Calculated properties

crystal & symmetry & system & theory & average volume per atom [Å³/atom] & experiment \\
\hline
ZrGeO4 & Cmmm & +3% uniaxial strain along [100] & DFT (PBEsol) & 11.3 & unstrained ZrGeO4 (I41/a): volume 10.41 Å³/atom (diffraction) \\
tetragonal HfZrO$_{4}$ (HZO) & P$\bar{4}$m2, no. 115 & - & DFT-LDA & 10.7 & - \\
Ga3Al2Sb5 & R3m & at 1.5 GPa & PET-OMat-S+D3(BJ) (machine-learned potential) & 28.2 & - \\
MoNi & R-3m & - & MACE-MPA-0 (machine-learned potential) & 13.4 & - \\
tetragonal YScIn$_{2}$N$_{4}$ & I4/mmm, no. 139 & - & DFT (PBE) & 13.2 & - \\
NaInTe2 & I4/mcm & - & DFT (PBEsol) & 29.9 & volume 31.53 Å³/atom (diffraction) \\
δ′-NbN & P63/mmc & at 10 GPa & r2SCAN meta-GGA & 10.6 & NbN (P63/mmc) at ambient pressure: volume 10.55 Å³/atom (diffraction) \\
In2GaSb3 & P3m1 & +3% biaxial strain in the (0001) plane & DFT (PBEsol) & 34.0 & - \\